Calculated properties

CsClF2 (space group C2/m), (010) surface, 12.1 Å film
functional: TASK
VBM depth below vacuum: 6.39 eV

zirconium diselenide (ZrSe₂) (space group R3̄m), atomically thin sheet, 3 layers
functional: vdW-DF-cx
VBM depth below vacuum: 5.66 eV
observed: ZrSe2 (P-3m1): ionisation energy = 6.12 eV (single crystal, (001) face, photoemission)

barium nitride hydride (Ba₂NH) (space group P3̄m1), (112̄0) surface plane, 5.8 Å film
functional: DFT-PBEsol
VBM depth below vacuum: 2.04 eV

Zn2SnGeAs4 (space group I-4), (100) surface, 5.7 Å film
functional: DFT-HSE06
VBM depth below vacuum: 5.16 eV

SnHg₃S₄ (space group I4̄2m), (100) surface plane, 12.0 Å film
functional: DFT-HSE06
VBM depth below vacuum: 5.33 eV

gallium niobate (GaNbO₄) (space group I4₁md), (110) surface plane, 7.0 Å film
functional: DFT-HSE06
VBM depth below vacuum: 8.93 eV

Na3Ba3As2Bi (space group P-62m), (10-10) surface, 7.1 Å film
functional: DFT-HSE06
VBM depth below vacuum: 2.36 eV

Y₂GeCl₂, atomically thin sheet
functional: DFT-r2SCAN
VBM depth below vacuum: 4.43 eV